{"compound": "Al2CuAgS4", "space_group": "#121", "system": "(100) surface plane, 5.3 Å thick film", "method": "PBEsol", "calculated smallest direct gap [eV]": 0.932}
{"compound": "V2BiYO8", "space_group": "#119", "system": "(100) surface plane, 3.6 Å thick film", "method": "LDA", "calculated smallest direct gap [eV]": 3.337, "lab value": "bulk Bi0.5Y0.5VO4 (alloy, I41/amd): band gap = 2.7 eV (diffuse reflectance onset)"}
{"compound": "hexagonal LaBr3", "space_group": "#176", "system": "(0001) surface plane, 15.6 Å thick film", "method": "r²SCAN+D4", "calculated smallest direct gap [eV]": 3.456, "lab value": "bulk LaBr3 (P63/m): band gap = 5.9 eV"}
{"compound": "AlGa2InO6", "space_group": "#15", "system": "(001) surface plane, 5.2 Å thick film", "method": "HSE06", "calculated smallest direct gap [eV]": 3.425}
{"compound": "InGaTe3", "space_group": "P21/c", "method": "HSE06", "calculated smallest direct gap [eV]": 1.382}
{"compound": "Cd5S4Se", "space_group": "I-4", "system": "(100) surface, 18.6 Å film", "method": "HISS+SOC", "calculated smallest direct gap [eV]": 2.086}
{"compound": "KAs", "space_group": "P212121", "system": "(001) surface, 5.8 Å film", "method": "HISS", "calculated smallest direct gap [eV]": 1.491}
{"compound": "InGaSTe", "space_group": "P-3m1", "system": "sheet, 3 layers", "method": "OFR2", "remark": "doubtful: the gap is so narrow that the bands may be crossed or inverted", "calculated smallest direct gap [eV]": 0.074}
{"compound": "SnCsF2Br", "space_group": "#8", "system": "(010) surface plane, 7.1 Å thick film", "method": "HSE12s", "calculated smallest direct gap [eV]": 4.072}
{"compound": "RhAsS", "space_group": "#198", "system": "(110) surface plane, 8.1 Å thick film", "method": "HSE06", "calculated smallest direct gap [eV]": 0.579}
{"compound": "CuAgF6", "space_group": "#148", "system": "(11-20) surface plane, 7.9 Å thick film", "method": "r2SCAN", "calculated smallest direct gap [eV]": 0.159}
{"compound": "WYN3", "space_group": "#12", "system": "(010) surface plane, 7.1 Å thick film", "method": "vdW-DF-cx", "calculated smallest direct gap [eV]": 1.009}